compound; space group; system; theory; remark; result; experiment
PbMgSn2Se4; Cmmm; -; HSE06; -; mean atomic volume 26.0 A^3/atom; -
Fe2CsP2; I4/mmm, tetragonal; -; r²SCAN; -; E_f -0.39 eV atom⁻¹; -
ZnPbSTe; I-4m2, tetragonal; -; r2SCAN+rVV10; doubtful: it includes the strain energy of another functional's geometry; E_f -0.38 eV atom⁻¹; -
PoBiBr; P3m1; -; rev-vdW-DF2; -; "c13 16.69 GPa; c33 31.87 GPa; c44 13.97 GPa; median optical excitation energy 2.807 eV; Poisson's ratio νH in the Hill approximation 0.276"; -
Ba4AgAuO6; Cmcm; at 20 GPa; r²SCAN; -; calculated minimum direct band gap 2.017 eV; -
Ni2Nb3; P63/mmc, hexagonal; -; PBEsol; -; mean atomic volume 16.1 A^3/atom; -
In2CoNiSn2; R3m; -; vdW-DF-cx; -; electronic density of states near the Fermi level (within about 0.2 eV) 0.603 states/eV per atom; -
PuNaKCl6; Cm, monoclinic; +3% biaxial strain in the (001) plane, other dimensions held; PBEsol; -; "largest local magnetic moment (spin contribution) 4.281 Bohr magnetons; strain energy 1.298 meV per atom; average in-plane stress (tensile positive) 0.378 GPa"; -
BiTe (bismuth monotelluride); P63/mmc, hexagonal; -; RPA@r2SCAN; -; E_f 0.25 eV atom⁻¹; BiTe (P-3m1): formation enthalpy = -34 kJ/mol (298 K, EMF of concentration cells)
SnAuSc; P63/mmc, hexagonal; -; WC; doubtful: it includes the strain energy of another functional's geometry; relative energy vs. the P-62m polymorph 0.13 meV per atom; -
AlIn5P6; Pm, monoclinic; -; HSE06; -; calculated band gap 1.75 eV; -
AgInTe2 (silver indium telluride); P3m1, trigonal; -1.6% biaxial strain in the (0001) plane; PBEsol; -; calculated band gap 0.00 eV; unstrained AgInTe2 (chalcopyrite, I-42d): band gap = 0.96 eV
BeZnSeTe; P3m1, trigonal; -; SevenNet-l3i5 (machine-learned potential); without LO-TO splitting; highest-frequency Γ mode without LO–TO splitting 500 cm-1; -
MoHgF6; P63/mmc, hexagonal; -; HSE06; -; calculated minimum direct band gap 0.860 eV; -
Pt2GeSi; P4/nmm; -; rSCAN; doubtful: it includes the strain energy of another functional's geometry; E_f -0.49 eV atom⁻¹; -
CaRb2Se2O8; R-3m, rhombohedral; -2.25% biaxial strain in the (0001) plane, other dimensions held; GLLB-SC; -; directionally averaged hole effective mass (harmonic mean) 5.243 m_e; -
Cu2Y2Li; P4/mbm, tetragonal; at 2 GPa; PET-MAD-S 1.6 (machine-learned potential); -; mean atomic volume 20.7 A^3/atom; -
ScPt5P; P4/mmm; -; WC; doubtful: it includes the strain energy of another functional's geometry; E_f -0.86 eV atom⁻¹; -
CuIr2Zr2; C2/c, monoclinic; -; SOGGA11; -; electronic density of states near the Fermi level (within about 0.2 eV) 0.843 states/eV per atom; -
Zr5S4; I4/m, tetragonal; +1.5% biaxial strain in the (001) plane, other dimensions held; PBEsol; -; "electronic density of states near the Fermi level (within about 0.2 eV) 0.745 states/eV per atom; strain energy 5.687 meV per atom; average in-plane stress (tensile positive) 2.970 GPa"; -
In2Se3S2; Cm, monoclinic; -; PET-OMAD-S (machine-learned potential); -; mean atomic volume 25.1 A^3/atom; -
Cs2SiH6; Fm-3m, cubic; +1% uniaxial strain along [001]; LDA; -; mean atomic volume 15.4 A^3/atom; -
AlNb4; Fmmm, orthorhombic; -; PBEsol; -; calculated band gap 0.00 eV; -
VSn2In3Ca3O14; P321, trigonal; -; PBEsol; -; directionally averaged hole effective mass (harmonic mean) 4.357 m_e; -
Mn2LaSi2C; P4/mmm, tetragonal; spins ferromagnetic; TM; doubtful: it includes the strain energy of another functional's geometry; E_f -0.55 eV atom⁻¹; -
HfNi; R-3m, rhombohedral; -; MACE-MPA-0 (machine-learned potential); -; relative energy vs. the P31m polymorph 284.6 meV per atom; -
BaIn2O4; R-3m; +5.4% shear strain between [1-100] and [11-20]; HSE06+D3; -; "calculated minimum direct band gap 2.695 eV; strain energy 3.024 meV per atom; τ 1.056 GPa"; unstrained BaIn2O4 (monoclinic, P21/c): band gap = 2.8 eV (powder, diffuse reflectance)
RuLaCa2O6; P-1, triclinic; -; MACE-MPA-0+D3(BJ) (machine-learned potential); doubtful; lowest optical phonon frequency at Γ (imaginary shown as negative) 79.10 cm-1; -
C6H12Cl2HgN4Se3; P-1; -; vdW-DF; -; calculated band gap 2.20 eV; -
WV4C4P; R-3m, rhombohedral; -; PBEsol; -; incompressibility 283 GPa; -
CoNiSi4; R-3m, rhombohedral; -; r²SCAN; -; electronic density of states near the Fermi level (within about 0.4 eV) 0.179 states/eV per atom; -
C3H3N7S3; P-1, triclinic; at 4.5 GPa; HSE06+D3; -; calculated band gap 1.16 eV; -